First-principles data

r2SCAN gives Hf2CoPd (space group C2/m) a mean atomic volume of 17.0 Å³/atom. r2SCAN predicts that CaYGa3O7 (space group Cmm2) has a mean atomic volume of 13.2 Å³/atom. r2SCANh gives Mg24Zn4Ni3SnO32 (space group I4/mmm) a mean atomic volume of 9.5 Å³/atom. r2SCAN gives In2HfS3 (space group P21/m) a mean atomic volume of 25.4 Å³/atom. r2SCAN+rVV10 gives CdPo (space group F-43m) a mean atomic volume of 37.7 Å³/atom. As measured, CdPo (F-43m) has a volume of 37.01 Å³/atom (diffraction). OFR2 predicts that Zr4CN3 (space group R-3m) has a mean atomic volume of 12.2 Å³/atom. r2SCAN gives KAsO3 (space group P-1) a mean atomic volume of 17.6 Å³/atom. Experimentally, KAsO3 (P21/c) has a volume of 17.39 Å³/atom (300 K, diffraction). r2SCAN predicts that Li24Nb7TcO32 (space group Cm) has a mean atomic volume of 9.2 Å³/atom. r2SCAN+rVV10 gives InSbSe (space group Pm) a mean atomic volume of 31.9 Å³/atom. r2SCAN predicts that NbCoAs (space group Pnma) has a mean atomic volume of 13.9 Å³/atom. r2SCAN+rVV10 predicts that CuSi2P3 (space group Cc) has a mean atomic volume of 17.7 Å³/atom. r2SCAN gives Rh2In5 (space group C2/m) a mean atomic volume of 20.3 Å³/atom. PBEsol predicts that NbMnB3 (space group Cmcm) has a mean atomic volume of 8.7 Å³/atom. r2SCAN gives SmCu4Be (space group P-6m2) a mean atomic volume of 14.3 Å³/atom. r2SCAN predicts that Ta5Nb2 (space group I4/mmm) has a mean atomic volume of 18.0 Å³/atom. r2SCAN+rVV10 gives Ag2CdSiTeSe3 (space group Cm) a mean atomic volume of 26.5 Å³/atom.